At the N12 level, Li2MgZnH6 in R3 (at 6 GPa) shows a min. optical phonon freq. at Γ (imag. as negative) of 157.0 cm^-1, an average high-frequency dielectric constant of 4.855, a n_∞ (orientational average) of 2.203 and a Δn (n_e − n_o) of 0.028. According to DFT (PBEsol), MgVO3 in Cmcm (-1% uniaxial strain along [001]) has a V/N of 13.8 Å3/atom. Measurements on unstrained MgVO3 (Cmmm) find a volume of 13.88 Å³/atom (diffraction). According to DFT (PBEsol), MnFe₂Co₃ in P4/mmm (remark: without LO-TO splitting) has a highest-frequency Γ mode without LO–TO splitting of 304 cm^-1. According to mBEEF, Ba₃In₄O₉ in R3 (remark: doubtful) has a hole effective mass (harmonic mean over directions) of 1.689 m_0. According to DSH, MgAs2 in I4122 (+1.8% shear strain between [110] and [001]) has a computed minimum direct band gap of 1.538 eV. At the DFT (PBEsol) level, RbCa₂Cl₅ in Immm shows an electron effective mass of 0.90 m_0. According to HSE06 hybrid DFT, Zr₄CN in Cmmm (-2% (010) biaxial strain) (remark: without LO-TO splitting) has a highest-frequency Γ mode without LO–TO splitting of 630 cm^-1. According to DFT (PBEsol), CdHg₅S₄Te₂ in P3m1 (remark: without LO-TO splitting) has a highest-frequency Γ mode without LO–TO splitting of 271 cm^-1. According to r2SCAN meta-GGA, K₂CdTiO₄ in I-4 has a computed minimum direct band gap of 3.916 eV. At the r2SCAN meta-GGA level, CuTaO₃ in R-3 shows an electron effective mass of 2.04 m_0. At the PET-OMAD-S (machine-learned potential) level, Sc₃Al₂N₅ in R-3m shows a lattice thermal conductivity at 300 K, averaged over x, y and z of 19.24 W/m·K, a phonon thermal conductivity perpendicular to the c-axis at 300 K of 20.86 W/m·K, a κ_L,c(300 K) of 16.01 W/m·K and a κ_l,avg (300 K, no isotope scattering) of 19.25 W/m·K. At the EAM (force field) level, Pd₇Au in C2/m shows a bulk modulus of 186 GPa.